Computed values

Calculations on GaFeGe(010) (Fddd) (thickness t = 4.3 Å) with HSE12s yield a calculated band gap of 0.0 eV.

Calculations on TiZrO4(100) (P-42_1m) (thickness t = 9.4 Å) with DFT-PBEsol yield a calculated band gap of 3.0 eV. Experimentally, bulk TiZrO4 (alloy, Pbcn) has a band gap of 3.65 eV (diffuse reflectance at room temperature).

With optB88-vdW, we obtain for Rh3Ir(111) (Pm-3m) (thickness t = 10.9 Å) a calculated band gap of 0.0 eV.

With WC, we obtain for AlInS2(100) (C2) (thickness t = 20.0 Å) a calculated band gap of 1.2 eV.

Calculations on Cr3VNb2W2C6 (Pm) with HSEsol yield a calculated band gap of 0.0 eV.

With DFT-HSE06, we obtain for ZnCoSrP(101) (P4/nmm) (thickness t = 3.5 Å) a calculated band gap of 0.0 eV.

Calculations on Ni2LaSbC (Cmcm) with DFT-HSE06 yield a calculated band gap of 0.0 eV.

Calculations on the (100) surface of Rb2SrSn2Se4 (C2/m) (7.9 Å film) with LAK yield a calculated band gap of 1.8 eV.

With r²SCAN+rVV10, we obtain for NiFe2Mn(11-20) (P3m1) (thickness t = 4.9 Å) a calculated band gap of 0.0 eV.

Calculations on TiS2 (C2/m) with HSE06+D3(BJ) yield a calculated band gap of 0.5 eV. Experimentally, TiS2 (CdI2 type, P-3m1) has a band gap of 0.3 eV (single crystal).

With GAM, we obtain for Cu2CsCl2I(100) (P2_1/m) (thickness t = 14.1 Å) a calculated band gap of 2.2 eV.

With DFT-PBEsol, we obtain for Si3C2Ge(100) (Pmn2_1) (thickness t = 6.2 Å) a calculated band gap of 0.2 eV.